Computed values

Ru5CoSi2Ge (space group Amm2, orthorhombic) by PBEsol -> magnetic moment 0.18 μ_B/atom
Ge2SSeTe2 (space group C2/m, monoclinic) by PBE -> D_calc 5.346 g/cm3, mean NN distance 2.640 Å, lattice parameter a 13.67 Å, cell length b 6.819 Å, c lattice constant 8.713 Å, conventional unit cell angle β 128.5 °
Ni2AuBi (space group Fm-3m, cubic) by BLYP -> electronic density of states near the Fermi level (within about 0.2 eV) 0.669 states/eV per atom, mean Fermi speed 4.309 10⁵ m/s
LaLuO3 (space group R-3c, rhombohedral) by SCAN -> calculated min. direct gap 4.475 eV [measured: LaLuO3 (Pnma): optical gap = 5.6 eV (at an unstated temperature, on a single crystal)]
ZnTe, +1.2% isotropic strain within the (001) plane by PBE (remark: without LO-TO splitting) -> highest phonon wavenumber at q = 0 (without LO–TO splitting) 165 1/cm [measured: unstrained ZnTe (F-43m): highest zone-centre phonon = 176.8 cm⁻¹ (inelastic neutron scattering at room temperature)]
LiPF6 (space group R-3, rhombohedral), +1% isotropic strain within the (0001) plane by PET-OMAD-S (machine-learned potential) -> mean atomic volume 11.5 Å^3/atom
Cu4In3Sn (space group Pmm2, orthorhombic), uniaxially strained by +2.4% along [001] by r2SCAN -> lattice parameter a 3.482 Å, cell length b 4.070 Å, c lattice constant 10.04 Å, D_calc 8.369 g/cm3, mean NN distance 2.652 Å, minimum first-shell coordination distance d_min of Sn 2.771 Å
NbVN2 (space group P-6m2) by PBEsol -> mean Fermi speed 2.389 10⁵ m/s